DFT results

Within DFT-PBEsol, TcNi₃ [Pm-3m, #221] is found to have a net magnetic moment of 0.37 μB/atom.

A (11-20) film of CoAg (thickness of about 8 Å, with substitution of the outermost Ag by Pd) was studied in DFT-PBEsol, where its net magnetic moment equals 0.93 μB/atom.

A (110)-oriented surface of MnZn [Pm-3m, #221] (d_slab = 8.3 Å) was studied in DFT-PBEsol, where its net magnetic moment equals 1.57 μB/atom.

As measured, FeNi2 (alloy, Fm-3m) has a saturation moment per atom of 1.444 μB (2 K, SQUID). Within optB88-vdW, FeNi₂ [P2/m, #10] is found to have a net magnetic moment of 1.29 μB/atom.

The (010) surface of CoPtNi [Imm2] (5.4 Å film) was studied in DFT-PBEsol, where its net magnetic moment equals 1.03 μB/atom.

VNbS₄ [Pm, #6] was studied in PBE+D3(BJ), where its net magnetic moment equals 0.23 μB/atom.

Within DFT-PBE, Co₃Ag [Pmmn, #59] is found to have a net magnetic moment of 1.27 μB/atom.

Within vdW-DF-cx, a sheet of CdCl2-type CoCl₂ (layer count 1) is found to have a net magnetic moment of 1.00 μB/atom.

Within DFT-PBE, a sheet of FeBr3 [R-3] (1 layer) is found to have a net magnetic moment of 1.25 μB/atom.

A (10-10)-oriented surface of MnBi [P6₃/mmc, #194] (d_slab = 14.9 Å) was studied in DFT (LDA), where its net magnetic moment equals 1.73 μB/atom.

A (111) film of Ni₃Pd (roughly 8 angstroms thick) was studied in DFT-PBE, where its net magnetic moment equals 0.59 μB/atom.

A (11-20)-oriented surface of CdMnSe₂ [R3m, #160] (d_slab = 8.6 Å) was studied in DFT-PBEsol, where its net magnetic moment equals 1.25 μB/atom.